Calculated properties

At the GW (G0W0@PBE) level, TaNaN2 in R-3m shows a theoretical band-gap energy of 2.0 eV.
According to r2SCAN, Ta3Pd2 in I4/mmm (+1% biaxial strain in the (001) plane) (remark: without LO-TO splitting) has a highest-frequency Γ mode without LO–TO splitting of 183 cm⁻¹.
At the PBEsol0 level, Bi2ZnCdRb2 in P-6m2 shows a V/N of 37 A^3/atom.
Experiment gives Nb2MgO6 (Pbcn) an optical gap of 4.2 eV (single crystal, 15 K, optical absorption edge). At the PBEsol level, Nb2MgO6 in C2/m shows a theoretical minimum direct band gap of 3.944 eV.
According to HSE06, Mg3CdO4 in Imm2 has a theoretical band-gap energy of 3.3 eV.
At the r2SCAN level, Pb2CdSnTe4 in P4mm shows a lattice parameter a of 4.534 Å, a unit-cell edge length c of 12.71 Å, a calculated density of 7.351 g cm⁻³ and an average nearest-neighbor distance of 3.086 Å.
At the r2SCAN level, ordered GaAs0.8Sb0.2 in I-4 (constrained to the In5As4Sb lattice) shows an average nearest-neighbor distance of 2.656 Å and a mean distance d_avg of the 4 nearest atoms from the Ga site of 2.685 Å.
In experiments on Fe0.25Ni0.75 (Pm-3m), the saturation moment per atom is 1.22 μB (single crystal, 300 K, atomically ordered, volume magnetization). At the rVV10 level, Ni3Fe in P4/mmm (remark: not the ground state) shows a net spin moment of 0.1 μB/atom.
At the MS2 level, PtSc2O2 in I4/mmm (remark: doubtful: it includes the strain energy of another functional's geometry) shows a formation enthalpy of -2.5 eV per atom.
According to HSEsol, ZrFeRhGa in F-43m (+1.5% biaxial strain in the (001) plane, other dimensions held) has a lowest optical phonon frequency at Γ (imaginary shown as negative) of 184.9 cm⁻¹.
At the PBEsol level, FeO2 in P42nm shows a net spin moment of 0.0 μB/atom.
According to rVV10, As4O2S2TeSe in Cm (remark: without LO-TO splitting) has a highest-frequency Γ mode without LO–TO splitting of 594 cm⁻¹.
According to r2SCAN, Zn4S2SeTe in Pm (uniaxial strain ε = -1.6% along [100]) has a maximum first-shell Te–neighbour separation r_max of 2.604 Å and a mean transverse strain ε_trans of 0.391 %.
At the HSE06 level, TaFeSrBaO6 in F-43m (remark: not the ground state) shows a V/N of 13 A^3/atom.
At the vdW-DF-cx level, IrNbGe in P-6m2 shows a formation enthalpy of -0.6 eV per atom.
According to MACE-MPA-0 (machine-learned potential), CdHgSeTe in Pm has a lowest optical phonon frequency at Γ (imaginary shown as negative) of 22.21 cm⁻¹.